First-principles data

Y2PtZn [P4/mmm], +1% biaxial strain in the (001) plane by DFT-PBEsol (remark: without LO-TO splitting) => top optical phonon 189 cm-1
MgZnO$_2$ [P4/mmm, no. 123], -2.25% biaxial strain in the (100) plane, other dimensions held by DFT-PBE (remark: without LO-TO splitting) => top optical phonon 532 cm-1
CeY [R-3m, no. 166] by PET-OMat-S (machine-learned potential) (remark: without LO-TO splitting) => top optical phonon 101 cm-1
wurtzite indium monoantimonide by DFT-PBEsol (remark: without LO-TO splitting) => top optical phonon 181 cm-1; vs experimental value: InSb (F-43m): highest zone-centre phonon 179.5 cm⁻¹ (300 K, THz-TDS and far-FTIR reflectivity)